Simulation summary

trigonal NbMoSi4C6 (P3m1, #156) by r2SCAN => volume per atom 11 A^3/atom
monoclinic Mg2Bi2S4IBr (Cm, #8) by LDA => volume per atom 24 A^3/atom
tetragonal In2GaAlAs4 (I-4, #82) by MS-B86bl => volume per atom 26 A^3/atom
tetragonal MoPd4 (I4/m, #87), biaxial ε_∥ = +1%, (001) plane by HSE06 => volume per atom 15 A^3/atom
tetragonal Y2SiTe (I41/amd, #141) by LDA => volume per atom 25 A^3/atom
CdHg6Te7 (R3m) by PBEsol0 => volume per atom 34 A^3/atom
InSb (I4/m) by HSE06 => volume per atom 28 A^3/atom; vs experimental value: InSb (F-43m): volume 33.98 Å³/atom (diffraction)
cubic Zr3Ga (Pm-3n, #223) by LDA => volume per atom 19 A^3/atom
tetragonal Ga7As6Sb (I-4m2, #119) by GFN1-xTB (tight binding) => volume per atom 25 A^3/atom
trigonal PbRuTeO6 (P312, #149), pressure: 10 GPa by MACE-MPA-0 (machine-learned potential) => volume per atom 13 A^3/atom
hexagonal SrRhAs (P63/mmc, #194) by HSE06 => volume per atom 23 A^3/atom
hexagonal ScPdGa (P-6m2, #187) by vdW-DF2 => volume per atom 19 A^3/atom